We ran HSE06+D3(BJ) on Hf3Se2 (I4/mmm, no. 139) (+1.5% strain applied along the [110] axis) and found that its atomic volume is 19.9 Å³ per atom.
When CaMgIn2 (Fm-3m) is calculated with vdW-DF-cx, the atomic volume is 25.4 Å³ per atom.
When ilmenite-type calcium metaplumbate (R-3, no. 148) is calculated with LDA, the m_e* is 0.34 m_e.
When VTa2C3 (P-3m1, no. 164) is calculated with mBEEF, the average DOS within approximately ±0.2 eV of the Fermi level is 0.381 states/eV per atom.
When Sc3NiAl3Si2 (P-62m) is calculated with vdW-DF2, the heat of formation is -0.64 eV atom⁻¹.
We ran PET-OMAD-S (machine-learned potential) on chalcopyrite GaAs0.5P0.5 and found that its atomic volume is 21.3 Å³ per atom.
When BiGa2PO8 (Cmmm, no. 65) is calculated with SevenNet-0 (machine-learned potential), the Hill-averaged shear modulus G_H is 72.57 GPa, the E_Hill is 182.1 GPa, the ν_H is 0.255, the polycrystalline P-wave velocity is 5.760 km/s, the v_t (polycrystal) is 3.304 km/s and the Debye temperature from elastic constants is 498.0 K.
We ran PBEsol on chalcopyrite cadmium germanium phosphide (I-42d, no. 122) ((110)-plane biaxial strain: -3%, cell clamped out of plane) (remark: without LO-TO splitting) and found that its highest Γ-point phonon frequency is 412 cm⁻¹.
We ran r²SCAN on PtMn3 (Pm-3m, no. 221) and found that its average DOS within approximately ±0.4 eV of the Fermi level is 0.631 states/eV per atom, its spin polarization P close to the Fermi level is -49.22 % and its largest atomic spin magnetic moment is 4.038 μ_B. As measured, it has an ordered moment of 3 μB (for Mn, give or take 0.3, at 77 K, by neutron diffraction, on a powder).
When RhPd3 (Pm-3m, no. 221) is calculated with r²SCAN, the ρ_calc is 12.00 g/cc, the average nearest-neighbor distance ⟨d_NN⟩ is 2.743 angstrom, the unit-cell edge length a is 3.880 angstrom and the average nearest-neighbor distance at the 12-coordinate Rh site is 2.743 angstrom.
We ran rev-vdW-DF2 on ZnAuAg2Ba (I4mm, no. 107) and found that its heat of formation is -0.34 eV atom⁻¹.
When NaZn2AlSe3S (Cm) is calculated with r²SCAN, the highest zone-center phonon frequency of the computed cell is 420.9 cm⁻¹.
When ordered LaTa1.5Nb0.5Ir2 (C222, no. 21) is calculated with r²SCAN, the calculated E_gap is 0.00 eV.
We ran optPBE-vdW on LaPbS2F (P4/nmm, no. 129) and found that its heat of formation is -2.00 eV atom⁻¹.
When Pd2PtSn (P4/mmm) is calculated with PBEsol, the average DOS within approximately ±0.4 eV of the Fermi level is 0.346 states/eV per atom, the highest zone-center phonon frequency of the computed cell is 209.9 cm⁻¹ and the ΔE_mix vs. Pm-3m Pt3Sn and Pm-3m Pd3Sn is -14.59 meV/atom.
When RbNa2Sc3Te6 (Cm) is calculated with HSE12, the atomic volume is 31.2 Å³ per atom.
We ran PBEsol on Cu2HfSi2 (I4/mmm, no. 139) (remark: without LO-TO splitting) and found that its highest Γ-point phonon frequency is 541 cm⁻¹.
When Cd2MgSTe2 (I-4m2, no. 119) is calculated with LDA, the m_e* is 0.12 m_e.
We ran r²SCAN+D3(BJ) on WSTe (R3m) (+2% biaxial strain in the (0001) plane) and found that its strain energy is 11.36 meV/atom and its mean in-plane stress σ_∥ (positive = tensile) is 4.092 GPa.
We ran HSE06 on BeCd4Te5 (R3m, no. 160) and found that its calculated E_gap is 1.74 eV.
When Ru3W (P6_3/mmc, no. 194) is calculated with MACE-MPA-0 (machine-learned potential), the atomic volume is 14.5 Å³ per atom.
When Mo2YLaN6 (Pm, no. 6) is calculated with PBEsol, the heat of formation is -0.96 eV atom⁻¹.
When Pd2NiTi (P4/mmm, no. 123) (at 3 gigapascals) is calculated with EAM (force field) (remark: without LO-TO splitting), the highest Γ-point phonon frequency is 289 cm⁻¹.
When LuSrBaAsO6 (F-43m, no. 216) is calculated with MACE-MPA-0 (machine-learned potential) (remark: doubtful: the cell and its end members may not have kept one structure), the ΔE_mix vs. Fm-3m Ba2LuAsO6 and Fm-3m Sr2LuAsO6 is 5.901 meV/atom.